With DFT-r2SCAN, we obtain for Bi2PtO4 in P4/ncc a ΔHf of -1.05 eV atom⁻¹.
With r²SCAN+rVV10, we obtain for Tl2CaCeSe4 in P2/m a ΔHf of -1.45 eV atom⁻¹.
With DFT-r2SCAN, we obtain for YZn5 in P6/mmm a ΔHf of -0.28 eV atom⁻¹.
Calculations on Ca2IrO4 in I4_1/acd with DFT-r2SCAN yield a ΔHf of -2.21 eV atom⁻¹.
Calculations on CeNpPO in Cmc2_1 with r²SCAN+rVV10 yield a ΔHf of -2.15 eV atom⁻¹.
Calculations on Ba5Ga2Sn in I4/mcm with DFT-r2SCAN yield a ΔHf of -0.53 eV atom⁻¹.
With DFT-r2SCAN, we obtain for tetragonal Pt3Al in P4/mbm a ΔHf of -0.74 eV atom⁻¹. In the lab, it shows a formation enthalpy of -280 kJ/mol (quoted from the de Boer 1988 and Pretorius 1991 compilations).
Calculations on Cs4USe5 in I4 with r²SCAN+rVV10 yield a ΔHf of -1.35 eV atom⁻¹.
With DFT-r2SCAN, we obtain for CaAu3Ge2 in C2/m a ΔHf of -0.38 eV atom⁻¹.
Calculations on SrMg2CoGa in P4/mmm with DFT-r2SCAN yield a ΔHf of -0.09 eV atom⁻¹.
Calculations on Sr2CaPdPt8 in R-3m with DFT-r2SCAN yield a ΔHf of -0.74 eV atom⁻¹.
Calculations on Pd2Ga in P6_3/mmc with DFT-r2SCAN yield a ΔHf of -0.59 eV atom⁻¹. As measured, Pd2Ga (Pnma) has a formation enthalpy of -193 kJ/mol (give or take 0.021, by high-temperature direct synthesis calorimetry).
Calculations on Rh3IrSn4 in Pm with DFT-r2SCAN yield a ΔHf of -0.43 eV atom⁻¹.
With DFT-r2SCAN, we obtain for NbPd5Zn in P4/mmm a ΔHf of -0.42 eV atom⁻¹.
With DFT-r2SCAN, we obtain for Ti6PtZn5 in Cmmm a ΔHf of -0.39 eV atom⁻¹.
Calculations on La2RhPd3Sb4 in P-4m2 with DFT-r2SCAN yield a ΔHf of -0.93 eV atom⁻¹.
Calculations on Rh3Bi14 in Fddd with r²SCAN+rVV10 yield a ΔHf of -0.09 eV atom⁻¹.
With r²SCAN+U+rVV10, we obtain for AgMn2I6 in P-31m a ΔHf of -0.56 eV atom⁻¹.
Calculations on TiAsTe4 in C2/m with r²SCAN+rVV10 yield a ΔHf of -0.36 eV atom⁻¹.
Calculations on FeCoAl2 in Pmma with DFT-r2SCAN yield a ΔHf of -0.35 eV atom⁻¹.
With DFT-r2SCAN, we obtain for La2ScAu3Ge4 in P-4m2 a ΔHf of -0.75 eV atom⁻¹.
With r²SCAN+rVV10, we obtain for PaCBr in C2/m a ΔHf of -1.12 eV atom⁻¹.
With DFT-r2SCAN, we obtain for Li2CeYSe4 in P2/m a ΔHf of -1.94 eV atom⁻¹.
Calculations on Ca3MgPd2 in Immm with DFT-r2SCAN yield a ΔHf of -0.48 eV atom⁻¹.
Calculations on K3Pu2TiS6 in C2/m with DFT-r2SCAN yield a ΔHf of -1.83 eV atom⁻¹.
Calculations on CsK3S2 in P-4m2 with r²SCAN+rVV10 yield a ΔHf of -1.24 eV atom⁻¹.
With DFT-r2SCAN, we obtain for LaRhPdGe2 in P4/nmm a ΔHf of -0.93 eV atom⁻¹.
Calculations on URh2Ge2 in I4/mmm with DFT-r2SCAN yield a ΔHf of -0.72 eV atom⁻¹.
Calculations on CsCo2SbBr8 in R-3 with r²SCAN+U+rVV10 yield a ΔHf of -0.87 eV atom⁻¹.
With DFT-r2SCAN, we obtain for Mg3AuZn in Imma a ΔHf of -0.28 eV atom⁻¹.
Calculations on C8H3Br2NO2 in P-1 with r²SCAN+rVV10 yield a ΔHf of -0.19 eV atom⁻¹.
Calculations on Na2NbSe3 in P-1 with DFT-r2SCAN yield a ΔHf of -1.15 eV atom⁻¹.